Computed values

## LaTa2Ge2 [I4/mmm]
PBEsol results
formation enthalpy: -0.56 eV atom⁻¹

## orthorhombic Ti3FeO6 [Cmc21, orthorhombic]
r2SCAN results
formation enthalpy: -2.82 eV atom⁻¹

## orthorhombic LaZn2 [Imma, orthorhombic], +0.75% biaxial strain in the (010) plane
PET-MAD-S 1.6 (machine-learned potential) results
strain energy Es: 0.558 meV atom⁻¹
mean biaxial stress (tension positive): 0.543 GPa

## tetragonal Fe4Pt4Ni [I4/mmm, tetragonal]
HSE12s results
electronic density of states near the Fermi level (within about 0.2 eV): 0.389 states/eV per atom
degree of spin polarisation around EF: -57.06 %
largest local magnetic moment (spin contribution): 3.610 Bohr magnetons

## orthorhombic La2AlSi2 [Immm, orthorhombic]
r2SCAN+SOC results
electronic density of states near the Fermi level (within about 0.2 eV): 0.653 states/eV per atom

## trigonal ReW2S2Se4 [P3m1, trigonal], on the lattice of ReTi2S2Se4
r2SCAN+rVV10 results
average nearest-neighbor distance: 2.507 Å
mean distance between the tungsten site and the 6 closest atoms: 2.554 Å

## orthorhombic Mg2MoS5 [Cmcm, orthorhombic], at 15 GPa
r2SCAN results
reflectance at 589 nm: 46.93 %
RI at 589 nm: 2.701
extinction coefficient k at 589 nm: 2.581
RI at 193 nm: 2.220
extinction coefficient k at 193 nm: 1.381

## hexagonal Bi2Si3O9 [P63/m, hexagonal], at 8 GPa
DD-RSH-CAM results
theoretical E_gap: 6.32 eV

## cubic CaCd [Fd-3m, cubic]
rVV10 results
theoretical E_gap: 0.00 eV

## γ-metallic uranium
HSE06 results
volume: 19.3 Å3/atom
experiment: volume 22.22 Å³/atom (diffraction)

## cubic TaRhCoZn [F-43m, cubic], +3.6% biaxial strain in the (110) plane
PET-OMat-S (machine-learned potential) results
strain energy Es: 29.89 meV atom⁻¹
mean biaxial stress (tension positive): 8.546 GPa

## rhombohedral Ag2InBiI6 [R3, rhombohedral], on the lattice of K2InBiI6
mBEEF results
hole eff. mass (directional harmonic avg.): 0.575 m_e